{"compound": "YNiO3", "space_group": "Pnma", "method": "DFT-PBEsol", "density of states within about 0.4 eV of the Fermi energy [states/eV per atom]": 0.302, "degree of spin polarisation around E_F [%]": -2.41, "largest local spin magnetic moment μ_spin [μ_B]": 0.608, "experiment": "YNiO3 (monoclinic distorted perovskite, insulating state, P21/c): ordered moment 0.7 μB (powder, for Ni)"}
{"compound": "Ga2Pt7Ba3", "space_group": "C2/m", "method": "MACE-MPA-0 (machine-learned potential)", "atomic volume [Å^3/atom]": 20.9}
{"compound": "Ge7C", "space_group": "Pmm2", "system": "P_Ge (site 2 of 5), 7.14% P", "method": "DFT-r2SCAN", "density of states within about 0.4 eV of the Fermi energy [states/eV per atom]": 0.137}
{"compound": "Nb3S4", "space_group": "P63/m", "system": "Li_Nb, 1 in 12", "method": "DFT-PBEsol", "substitution energy [eV]": 0.62}
{"compound": "CuRh5Y6(010) slab", "space_group": "Cmmm", "system": "21.5 Å film", "method": "N12", "density of states within about 0.2 eV of the Fermi energy [states/eV per atom]": 0.590}
{"compound": "Cu3SrBaO5", "space_group": "Amm2", "method": "DFT (LDA)", "density of states within about 0.4 eV of the Fermi energy [states/eV per atom]": 0.327}
{"compound": "HgNaCsS2", "space_group": "C2/m", "system": "Na_i (q = 0), 30-atom cell, from the pure elements", "method": "DFT-PBEsol", "energy of formation [eV]": 0.61}
{"compound": "alpha-tellurium dioxide(101) slab", "space_group": "P41212", "system": "12.2 Å film", "method": "DFT-r2SCAN", "ionisation energy [eV]": 6.34}
{"compound": "InRh3(100) slab", "space_group": "I4/mmm", "system": "7.9 Å film", "method": "DFT-r2SCAN", "density of states within about 0.2 eV of the Fermi energy [states/eV per atom]": 1.165}
{"compound": "Mo2GeSi3", "space_group": "P4mm", "system": "Al substituting for Ge, 1 in 4", "method": "TPSS", "density of states within about 0.4 eV of the Fermi energy [states/eV per atom]": 0.224}
{"compound": "RbCs3Br4F4", "space_group": "Amm2", "method": "DFT-PBEsol", "remark": "doubtful", "m_h* (harmonic average over directions) [m_e]": 2.792}
{"compound": "Pt4Ca3Si2", "space_group": "C2/m", "system": "v_Pt (q = 0) (9-fold site), 27-atom cell", "method": "DFT-r2SCAN", "density of states within about 0.4 eV of the Fermi energy [states/eV per atom]": 0.449}
{"compound": "BeZnGe2N4", "space_group": "I-4", "system": "Pb substituting for Ge (site 2 of 2), 1 in 10", "method": "PBEsol+D3", "remark": "doubtful: it includes the strain energy of another functional's geometry", "substitution energy [eV]": 3.06}
{"compound": "Bi2AuSr", "system": "(100)-oriented film, about 7 Å thick (on the ordered crystal's own axes), with Ca for the outermost Sr", "method": "DFT-PBEsol", "electron work function [eV]": 3.76}
{"compound": "Ti3Co2Al3", "space_group": "P-62m", "method": "r2SCAN+rVV10", "density of states within about 0.4 eV of the Fermi energy [states/eV per atom]": 0.539}
{"compound": "AlPd2Sr", "space_group": "P63/mmc", "system": "Pd_Al (q = 0), 32-atom cell", "method": "PBEsol+DMFT", "maximum PM-phase persistent d-shell moment [μ_B]": 0.016, "largest unscreened (instantaneous) d-shell local moment [μ_B]": 0.563}
{"compound": "PbCaBa", "space_group": "P4/nmm", "method": "DFT-PBEsol", "VRH shear modulus G [GPa]": 15.30, "E_Hill [GPa]": 38.56, "C11 [GPa]": 49.44, "C12 [GPa]": 9.13, "C13 [GPa]": 19.23, "C33 [GPa]": 47.41}
{"compound": "In3PdSc4", "space_group": "P4/mmm", "system": "W_Sc (12-fold site), 12.5% W", "method": "MGGAC", "density of states within about 0.4 eV of the Fermi energy [states/eV per atom]": 0.699}
{"compound": "Ag3MnSe4(100) slab", "space_group": "I-42m", "system": "14.6 Å film", "method": "r2SCAN+rVV10", "density of states within about 0.2 eV of the Fermi energy [states/eV per atom]": 0.450, "degree of spin polarisation around E_F [%]": 46.91, "largest local spin magnetic moment μ_spin [μ_B]": 3.537}
{"compound": "Ru2Co3", "system": "(001) film, about 13 Å thick ({110} on the underlying cubic axes)", "method": "DFT-HSE06", "calculated energy gap [eV]": 0.00}
{"compound": "MgZn2S3", "space_group": "Cmc21", "system": "(100) surface, 11.6 Å film", "method": "DFT-r2SCAN", "ionisation energy [eV]": 6.76}
{"compound": "IrNi7", "space_group": "Fm-3m", "method": "DFT-r2SCAN", "density of states within about 0.4 eV of the Fermi energy [states/eV per atom]": 1.189, "degree of spin polarisation around E_F [%]": -58.07, "largest local spin magnetic moment μ_spin [μ_B]": 0.888}
{"compound": "In2CdGeSe4", "space_group": "I-42m", "method": "MACE-MPA-0 (machine-learned potential)", "formation energy per atom [eV atom⁻¹]": -0.37}
{"compound": "TiSnS4", "space_group": "Imma", "system": "(110) surface, 7.5 Å film", "method": "WC", "electron affinity χ [eV]": 5.55}